DFT results

HSE06 gives sinoite (disilicon dinitride oxide) a calculated E_g (direct) of 6.393 eV. HSE06 predicts that the (11-20) surface plane of NaCuCl2 (P3m1) (6.1 Å slab) has a calculated E_g (direct) of 3.965 eV. PBE0@PBE gives the (001) surface plane of hafnium germanate (I41/a) (5.3 Å slab) a calculated E_g (direct) of 6.154 eV. HSE06 gives Mg3ZnO4 (C2/m) a calculated E_g (direct) of 5.242 eV. LAK predicts that the (10-11) surface plane of silicon-XII (10.5 Å film with H-terminated surfaces) has a calculated E_g (direct) of 1.341 eV. Measurements on bulk Si (Fd-3m) find a smallest direct gap of 3.48 eV. HSE06 gives In2AlAs2Sb (Imm2) a calculated E_g (direct) of 0.774 eV. HSE06 gives zinc metatitanate (Pna21) a calculated E_g (direct) of 4.488 eV. When ZnTiO3 (R-3) is measured, the band gap is 3.1 eV. HSE06@PBE gives the (110) surface plane of Li2ClBr (P4/mmm) (21.4 Å slab) a calculated E_g (direct) of 6.503 eV. HSE06@PBE gives the (11-20) surface of w-BN (P63mc) (6.4 Å film) a calculated E_g (direct) of 5.513 eV. When BN (hexagonal (layered), P63/mmc) is measured, the smallest direct gap is 6.42 eV (film, 300 K, photocurrent excitation spectroscopy). GGA-PBEsol gives the (11-20) surface plane of In3Ga2As5 (Cm) (4.2 Å slab) a calculated E_g (direct) of 1.697 eV. revPBE predicts that tetragonal hafnia has a calculated E_g (direct) of 4.836 eV. In the lab, HfO2 (phase not stated) shows a smallest direct gap of 5.9 eV. GGA-PBEsol gives the (11-20) surface plane of CuPt-ordered InAlP2 (R3m) (6.0 Å slab) a calculated E_g (direct) of 0.576 eV. Measurements on In0.5Al0.5P (zincblende random alloy, F-43m) find a smallest direct gap of 2.6 eV (film, low-temperature optical absorption).